Ni2AgAl [Fm-3m], at the lattice parameters of Ni2GaAl by PBEsol+SOC => DOS near EF (about ±0.2 eV) 0.539 states/eV per atom, average vF 5.397 10⁵ m/s, maximum atom-resolved spin moment 0.000 Bohr magnetons
1T-SnSe2 [P-3m1], uniaxial strain ε = -2% along [1-100] by PBE+D3(BJ) => mean atomic volume 25 Å^3/atom; vs measured: unstrained SnSe2 (P-3m1): volume = 25.64 Å³/atom (diffraction)
GaZn [P-6m2] by GGA-PBEsol => lowest q = 0 optical phonon frequency ν_opt (minus sign if imaginary) 41.51 cm^-1
MgGeO2 [P4mm] by vdW-DF-cx => lowest q = 0 optical phonon frequency ν_opt (minus sign if imaginary) 100.5 cm^-1
rutile SnO2 by DFT-LDA (remark: without LO-TO splitting) => highest Γ-point phonon frequency 755 cm^-1; vs measured: highest zone-centre phonon = 782 cm⁻¹ (rutile, single crystal, B2g)
InGaNAs [P3m1] by MACE-MPA-0 (machine-learned potential) => bulk modulus B0 77 GPa
PtCo3SnS2 [R-3m] by GGA-PBEsol => mean atomic volume 14 Å^3/atom
cubic PbTiO3 by GGA-PBE => lattice parameter along the a axis 3.966 Å, mass density 8.064 g/cm3, avg. NN distance rNN 2.148 Å; vs measured: a = 3.96 Å (cubic perovskite); PbTiO3 (P4mm): density = 7.9 g/cm³ (single crystal)
Rh2Ni [P-3m1] by MACE-MPA-0 (machine-learned potential) => ΔHf 0.0 eV per atom
PtNi7Ge7Si [Cm] by MACE-MPA-0 (machine-learned potential) => ΔHf -0.3 eV per atom
Fe [P4132] by MEAM (force field) => mean atomic volume 12 Å^3/atom; vs measured: Fe (Im-3m): volume = 11.70 Å³/atom (8 K, diffraction)
YAlO3 [R-3c], on the lattice of InAlO3 by GGA-PBE => computed band-gap energy 5.1 eV
Ti2CN [P4/mmm], +1% equibiaxial strain in (001) by GGA-PBEsol => lattice strain perpendicular to the (001) planes -0.391 %
LaAlO3 [I4/mcm], uniaxial strain ε = +1% along [001] by PET-MAD-S 1.6 (machine-learned potential) => mean atomic volume 11 Å^3/atom; vs measured: unstrained LaAlO3 (Pm-3m): volume = 11.11 Å³/atom (diffraction)
TiS3 [P21/m], -1.5% equibiaxial strain in (001) by PBE+D3(BJ) => maximum distance from Ti to its first-shell neighbors 2.579 Å, lattice strain perpendicular to the (001) planes 0.622 %
Fe3CoPdNi [P4mm] by GGA-PBE => DOS near EF (about ±0.2 eV) 1.121 states/eV per atom, near-EF spin polarization -73.54 %, maximum atom-resolved spin moment 2.914 Bohr magnetons
Ge3Si [C2/m], (100) biaxial strain, ε∥ = +1.6%, ε⊥ = 0 by GGA-PBEsol => lowest q = 0 optical phonon frequency ν_opt (minus sign if imaginary) 83.37 cm^-1
InSe, two-dimensional (2D) nanosheet by PET-OMAD-S+D3(BJ) (machine-learned potential) => lowest q = 0 optical phonon frequency ν_opt (minus sign if imaginary) 28.10 cm^-1
GeSi5C5Sn [P3m1], +0.5% equibiaxial strain in (0001) by GFN1-xTB (tight binding) => DOS near EF (about ±0.4 eV) 0.072 states/eV per atom, elastic strain energy 0.749 meV atom⁻¹, avg. in-plane stress (+ = tension) 1.842 GPa
SnSi4C5 [Cm] by GGA-PBEsol (remark: without LO-TO splitting) => highest Γ-point phonon frequency 857 cm^-1
FePt2Ni [P4/mmm], at 1.5 GPa by EAM (force field) => mean atomic volume 13 Å^3/atom
SnGeSi2O8 [C2], -1% equibiaxial strain in (010) by GGA-PBE => elastic strain energy 0.674 meV atom⁻¹, avg. in-plane stress (+ = tension) -0.391 GPa
LaSb2 [Cmcm], +1% biaxial strain in the (001) plane by GGA-PBEsol => lattice parameter along the a axis 4.516 Å, b-axis length 17.38 Å, c lattice constant 4.382 Å, mass density 7.383 g/cm3, avg. NN distance rNN 3.160 Å, minimum distance from La to its nearest neighbors 3.228 Å
ferruccite (NaBF4) [Cmcm], [010]–[001] shear strain: +2.4% by GGA-PBEsol => elastic strain energy 0.296 meV atom⁻¹, shear component of the stress tensor 0.326 GPa